Sr2Pt7Al12 (P-6); r2SCAN meta-GGA; volume: 17.3 Å³/atom
Al1 In1 Mg1 O4 (Cmcm); r2SCAN meta-GGA; volume: 11.6 Å³/atom
Cl1 O3 Sb1 Te1 (Pnma); r2SCAN+D4; volume: 18.3 Å³/atom
Hf4BN3 (Pm-3m); r2SCAN meta-GGA; volume: 12.1 Å³/atom
Ag5 In3 (C2/c); r2SCAN meta-GGA; volume: 19.3 Å³/atom
potassium chromite (KCrO2) (P63/mmc); r2SCAN+rVV10; volume: 11.8 Å³/atom; vs experimental value: KCrO2 (R-3m): volume = 11.97 Å³/atom (diffraction)
N4 Ta1 Zr4 (I4/m); r2SCAN+rVV10; volume: 12.9 Å³/atom
Bi32 Ca15 O64 Sr1 (C2/m); r2SCAN+rVV10; volume: 17.0 Å³/atom
Au1 Dy1 Pd1 Si2 (I-4m2); r2SCAN meta-GGA; volume: 17.5 Å³/atom
half-Heusler ZrPdSn; r2SCANh; volume: 21.3 Å³/atom; vs experimental value: volume = 21.05 Å³/atom (diffraction)
NaAu2Zn3 (P6/mmm); r2SCAN meta-GGA; volume: 18.4 Å³/atom
Ag8 La7 O16 Zr1 (Cm); r2SCAN meta-GGA; volume: 18.8 Å³/atom